Calculations on Zn2HgSeTe2 (space group I-4m2) with PBEsol+D3 (remark: without LO-TO splitting) yield a highest zone-center phonon of 213 cm-1. Calculations on Sc2GaN3 (space group Immm) with DFT-PBEsol (remark: without LO-TO splitting) yield a highest zone-center phonon of 595 cm-1. With DFT-PBEsol, we obtain for murashkoite (FeP) a density of states within about 0.2 eV of the Fermi level of 0.285 states/eV per atom and a largest spin moment on one atom of 0.581 μB. In the lab, it shows an ordered moment of 0.4 μB (for Fe, roughly, by neutron diffraction). With WC, we obtain for ordered Ba0.5Sr0.5Au5 (space group P6/mmm) (uniaxially strained by -0.8% along [0001]) (remark: doubtful: it includes the strain energy of another functional's geometry) an energy relative to the unstrained cell of 1.339 meV/atom. With rSCAN, we obtain for CrB-type CaSi (space group Cmcm) a density of states within about 0.2 eV of the Fermi level of 0.391 states/eV per atom. With DFT-PBEsol, we obtain for hexagonal InGaO3 (space group P6_3/mmc) a hole mass (harmonic mean over directions) of 1.560 m_e. With DFT-PBEsol, we obtain for Ti2CN (space group Pmmm) (Pmmm order) a calculated band gap of 0.00 eV. With DFT-r2SCAN, we obtain for CsCl-type CsI (pressurized to 2 GPa) a hole mass (harmonic mean over directions) of 0.829 m_e and a melting point of 1557 K. Experiment gives CsI (Pm-3m) a melting point of 894 K (single crystal, undoped). Calculations on CsNaNiF4 (space group I4mm) with SevenNet-0 (machine-learned potential) yield a lowest optical phonon at the zone centre (negative if imaginary) of 32.64 cm⁻¹. With GFN1-xTB (tight binding), we obtain for anatase (TiO2) (uniaxially strained by +2% along [001]) an energy relative to the unstrained cell of 0.899 meV/atom and a uniaxial stress, positive in tension of 1.400 GPa. With r2SCAN+rVV10, we obtain for GeBi2Te4 (space group R-3m) (remark: without LO-TO splitting) a highest zone-center phonon of 154 cm-1. Experiment gives it a highest zone-centre phonon of 152 cm⁻¹ (single crystal, 300 K, Raman scattering). With optB88-vdW, we obtain for Ca2MoFeSi2 (space group P-4m2) (pressurized to 3 GPa) a density of states within about 0.2 eV of the Fermi level of 0.686 states/eV per atom, a spin polarisation near the Fermi level of 26.63 % and a largest spin moment on one atom of 2.024 μB. Calculations on TaW (space group Cmmm) with r2SCAN+rVV10 yield a density of states at the Fermi level of 0.720 states/eV per atom and a mean Fermi velocity of 6.580 10⁵ m/s. Calculations on TaVSe5 (space group I4mm) (at 6 GPa) with DFT-PBEsol yield a density of states within about 0.2 eV of the Fermi level of 0.570 states/eV per atom. Calculations on CoRuGeSi (space group Pmn2_1) (constrained to the CoNiGeSi lattice) with DFT-r2SCAN yield a density of states within about 0.2 eV of the Fermi level of 0.752 states/eV per atom. With rev-vdW-DF2, we obtain for MnPS3 (space group C2/m) (uniaxially strained by -4.5% along [100]) a largest spin moment on one atom of 4.114 μB, an energy relative to the unstrained cell of 12.24 meV/atom and a uniaxial stress, positive in tension of -4.330 GPa. Experiment gives unstrained MnPS3 (C2/m) an ordered moment of 4.43 μB (for Mn, by neutron diffraction).